First-principles data

Compound  Symmetry  Theory  Remark  Result  experimental value
O4SnZr  Cmmm, no. 65  r2SCAN meta-GGA  -  calculated minimum vertical gap between the valence and conduction bands 2.84 eV; calculated SOC-corrected band gap 2.84 eV  -
chalcopyrite AgGaSe2  I-42d  r2SCAN+rVV10  -  calculated minimum vertical gap between the valence and conduction bands 0.84 eV  band gap 1.8 eV
CsP2S7V  C2, no. 5  r2SCAN meta-GGA  -  calculated minimum vertical gap between the valence and conduction bands 0.89 eV  -
AlNbO4  P2/c, no. 13  r2SCAN meta-GGA  -  calculated minimum vertical gap between the valence and conduction bands 3.84 eV  -
CaF5Rh  C2/c, no. 15  r2SCAN meta-GGA  -  calculated minimum vertical gap between the valence and conduction bands 1.28 eV  -
Ga2O9V4  C2/c, no. 15  r2SCAN+U  -  calculated minimum vertical gap between the valence and conduction bands 1.00 eV  -
Ho2O7Sn2  Fd-3m, no. 227  r2SCAN meta-GGA  4f levels left out  calculated minimum vertical gap between the valence and conduction bands 3.59 eV; calculated SOC-corrected band gap 3.57 eV; calculated min. direct gap (incl. SOC) 3.57 eV  -
MnO4Pd  C2/m, no. 12  r2SCAN+U+rVV10  -  calculated minimum vertical gap between the valence and conduction bands 1.62 eV  -
K2O6Si2Zn  C2221, no. 20  r2SCAN meta-GGA  -  calculated minimum vertical gap between the valence and conduction bands 4.71 eV  -
BN2Na3  P21/c, no. 14  r2SCAN meta-GGA  -  calculated minimum vertical gap between the valence and conduction bands 2.35 eV  -
Na2Mg2RuH8  Pbam  r2SCAN meta-GGA  -  calculated minimum vertical gap between the valence and conduction bands 3.34 eV  -
Ag2BaP2Sr  P-3m1, no. 164  r2SCAN+rVV10  -  calculated minimum vertical gap between the valence and conduction bands 0.74 eV  -
Ag2CaO12V4  P4/nbm, no. 125  r2SCAN meta-GGA  -  calculated minimum vertical gap between the valence and conduction bands 2.01 eV  -
Tl2HgSnSe4  I-42m  r2SCAN+rVV10  -  calculated minimum vertical gap between the valence and conduction bands 0.94 eV; calculated SOC-corrected band gap 0.72 eV  band gap 1.26 eV
double perovskite LaMgNaO6Te  -  r2SCAN meta-GGA  -  calculated minimum vertical gap between the valence and conduction bands 3.67 eV; calculated SOC-corrected band gap 3.66 eV  -
Ba2AlTaO6  Fm-3m  r2SCAN meta-GGA  -  calculated minimum vertical gap between the valence and conduction bands 4.14 eV; calculated SOC-corrected band gap 4.03 eV  -
CaMg2Sb2  P-3m1  r2SCAN+rVV10  -  calculated minimum vertical gap between the valence and conduction bands 1.99 eV; calculated SOC-corrected band gap 0.97 eV  -
melilite-type Be2GeLa2O7  -  r2SCAN meta-GGA  -  calculated minimum vertical gap between the valence and conduction bands 4.91 eV  -
rocksalt BrNa  Fm-3m, no. 225  r2SCAN+rVV10  -  calculated minimum vertical gap between the valence and conduction bands 4.99 eV  band gap 7.7 eV (single crystal)
Y5ScN6  C2/m  r2SCAN meta-GGA  -  calculated minimum vertical gap between the valence and conduction bands 0.98 eV  -
AuGeInS3  Cmcm, no. 63  r2SCAN meta-GGA  -  calculated minimum vertical gap between the valence and conduction bands 0.94 eV; calculated SOC-corrected band gap 0.87 eV  -
Cu2O5Sc2Se2Sr3  I4/mmm, no. 139  r2SCAN meta-GGA  -  calculated minimum vertical gap between the valence and conduction bands 2.01 eV  band gap 2.9 eV
CdCl2-type Cl2Mn  -  r2SCAN+U+rVV10  -  calculated minimum vertical gap between the valence and conduction bands 4.03 eV  -
α-LiNOSi  -  r2SCAN meta-GGA  -  calculated minimum vertical gap between the valence and conduction bands 6.28 eV  -
Cu2LaO2Se2Y  P4mm, no. 99  r2SCAN meta-GGA  -  calculated minimum vertical gap between the valence and conduction bands 1.72 eV  -
Rb2CoSe2  Ibam  r2SCAN+rVV10  -  calculated minimum vertical gap between the valence and conduction bands 1.59 eV  -
AlCdCl4  P-1, no. 2  r2SCAN+rVV10  -  calculated minimum vertical gap between the valence and conduction bands 3.60 eV  -
Cl4H2RbTl  I422, no. 97  r2SCAN+rVV10  -  calculated minimum vertical gap between the valence and conduction bands 4.74 eV; calculated SOC-corrected band gap 3.93 eV  -
Mg8O16V5  P1, no. 1  r2SCAN+U  -  calculated minimum vertical gap between the valence and conduction bands 0.73 eV  -
BaNd2NiO5  Immm, no. 71  r2SCAN+U  4f levels left out  calculated minimum vertical gap between the valence and conduction bands 2.81 eV  -
AsF7Sr  P-1, no. 2  r2SCAN meta-GGA  -  calculated minimum vertical gap between the valence and conduction bands 5.50 eV  -
H6Mg2Os  Fm-3m, no. 225  r2SCAN meta-GGA  -  calculated minimum vertical gap between the valence and conduction bands 3.83 eV; calculated SOC-corrected band gap 3.67 eV  -